First-principles data

PBEsol gives Ba3SrNi4O8 (barium strontium nickel oxide) in No. 44 (uniaxial [001] strain of +0.5%) (remark: doubtful: the gap is so narrow that the bands may be inverted) a harmonic average of the effective mass of holes over crystal directions of 1.127 mₑ.
LDA gives PdGeTe3 in C2/m (remark: doubtful: it includes the strain energy of another functional's geometry) a formation energy from the elements of -0.09 eV atom⁻¹.
LDA gives Ba3MgFe2O9 (barium magnesium iron oxide) in No. 164 a theoretical band-gap energy of 0.52 eV.
r2SCAN gives Ti7FeN2 in Fm-3m (remark: not the ground state) a net magnetic moment μ of 0.19 Bohr magnetons per atom.
r2SCAN+D3(BJ) gives Ta2O5 (tantalum oxide) in No. 12 an atomic volume of 13.8 Å³/atom. In the lab, Ta2O5 (Pmmm) shows a volume of 12.73 Å³/atom (diffraction).
mBJ predicts that Rb3TcO4 in I-42m (+2% uniaxial strain along [100], other dimensions held) (remark: doubtful) has a harmonic average of the effective mass of holes over crystal directions of 9.181 mₑ.
LDA predicts that a sheet of Ga4TeSeS2 (remark: doubtful) has an ionization potential of 5.73 eV.
PBEsol+SOC predicts that the Np-Sn compound NpSn3 in No. 221 has a net magnetic moment μ of 0.00 Bohr magnetons per atom.
HSE06 predicts that β-Y2NCl3 (uniaxial [010] strain of +2.4%) has a theoretical band-gap energy of 3.11 eV.
PBEsol gives RuInF6 (ruthenium indium fluoride) in No. 166 (remark: not the ground state) an atomic volume of 15.3 Å³/atom.
r2SCANh gives kesterite ZnAg2SiS4 (-4.5% (001) biaxial strain, out-of-plane dimension fixed) a theoretical Eg (direct) of 3.231 eV. Experiment gives unstrained ZnAg2SiS4 (Pc) an optical gap of 3.28 eV (at an unstated temperature, by diffuse reflectance spectroscopy).
PBEsol predicts that HgCu2GeSeTe3 in No. 8 (keeping the Cu2HgGeSTe3 lattice) has an avg. NN distance rNN of 2.462 Å and a mean distance d_avg of the 3 nearest atoms from the Se site of 2.376 Å.
vdW-DF-cx predicts that AgGaS2 (silver gallium sulfide) in No. 115 (keeping the AgGaSe2 lattice) has a bulk elastic modulus of 29 GPa. As measured, unstrained AgGaS2 (chalcopyrite, I-42d) has a bulk modulus of 60 GPa.
PET-OMat-S (machine-learned potential) gives In4PAsSb2 in C2 a longitudinal sound velocity vl (polycrystalline) of 3.759 km s⁻¹, a speed of sound (shear waves, polycrystal) of 2.081 km s⁻¹ and a θD^el of 217.2 K.
PBEsol predicts that TaNbSn4 in I422 has a bulk elastic modulus of 110 GPa.
r2SCAN predicts that rock-salt PbTe (shear strain of +3.6% between the [110] and [001] directions) has a ΔE vs. the undeformed cell of 2.172 meV per atom and a τ of 0.554 GPa.